First-principles data

We ran GFN1-xTB (tight binding) on zirconium trisulfide (ZrS₃) in Cmcm (1.5 GPa) (remark: doubtful: it relaxed to a cell whose proportions differ from the given one's by over 8%) and found that its mean atomic volume is 18.6 Å³ per atom.

When BaMnP₂V in I4̄m2 (-2.25% isotropic strain within the (001) plane) is calculated with DFT (PBEsol), the mean atomic volume is 18.2 Å³ per atom.

We ran r2SCAN meta-GGA on Cl₃IO₈Rb₄ in Imm2 and found that its mean atomic volume is 20.5 Å³ per atom.

We ran r2SCAN meta-GGA on MoCo3SiGe3 in P1 (at 7.5 GPa) and found that its mean atomic volume is 12.4 Å³ per atom.

When Ag₂InS₂Se in Cc (+1% isotropic strain within the (001) plane) is calculated with MACE-MPA-0 (machine-learned potential), the mean atomic volume is 26.1 Å³ per atom.

We ran DFT (PBEsol) on Ni3AuSn2Sb in Cm (+3% biaxial strain in the (001) plane) and found that its mean atomic volume is 17.5 Å³ per atom.

We ran CHGNet 0.3.0 (machine-learned potential) on Ba3Mn2O5 in Immm (remark: doubtful: it relaxed to a cell whose proportions differ from the given one's by over 8%) and found that its mean atomic volume is 17.9 Å³ per atom.

When BaNiO₅PdY in P4mm is calculated with SOGGA, the mean atomic volume is 12.5 Å³ per atom.

When Zr15Ru in Pm-3m is calculated with PET-OMat-S (machine-learned potential), the mean atomic volume is 22.4 Å³ per atom.

We ran DFT (PBEsol) on Cu₄GaInZr₁₀ in Cmmm and found that its mean atomic volume is 18.7 Å³ per atom.

We ran r2SCAN meta-GGA on AgAl₄IrSc₂ in Amm2 (-0.5% isotropic strain within the (010) plane) and found that its mean atomic volume is 17.4 Å³ per atom.

We ran SOGGA on Mn₄ScTi in P4/mmm and found that its mean atomic volume is 12.7 Å³ per atom.

When MnNiSi₄ in P4/mmm is calculated with r2SCAN meta-GGA, the mean atomic volume is 12.8 Å³ per atom.

When Mn₂NpSi₂ in I4/mmm is calculated with DFT (PBEsol), the mean atomic volume is 14.8 Å³ per atom.

In experiments on C6H8N3O5Re (P-1), the volume is 10.56 Å³/atom (292 K, diffraction). When C₆H₈N₃O₅Re in P1̄ is calculated with r²SCAN+D3(BJ), the mean atomic volume is 10.0 Å³ per atom.

We ran r2SCAN meta-GGA on As₄CdMgSi₂ in I4̄ and found that its mean atomic volume is 23.6 Å³ per atom.